Simulation summary

Task: estimate the AM05 result for lanthanum niobate (P4̄m2).
Answer: V/N 12.4 Å3/atom
When LaNbO4 (C2/c) is measured, the volume is 13.95 Å³/atom (diffraction).

Task: estimate the r2SCAN+D3(BJ) result for B₂NP (P3m1) (under an applied pressure of 6 GPa).
Answer: V/N 9.2 Å3/atom

Q: What does MACE-MPA-0 (machine-learned potential) give for alpha-tungsten trioxide (P4/nmm)?
A: The V/N is 14.5 Å3/atom.
In experiments on WO3 (P4/nmm), the volume is 13.83 Å³/atom (diffraction).

Q: What does PET-MAD-S 1.6 (machine-learned potential) give for Pt₂GeSi (Pmn2₁) (+0.75% equibiaxial strain in (010))?
A: The V/N is 15.9 Å3/atom.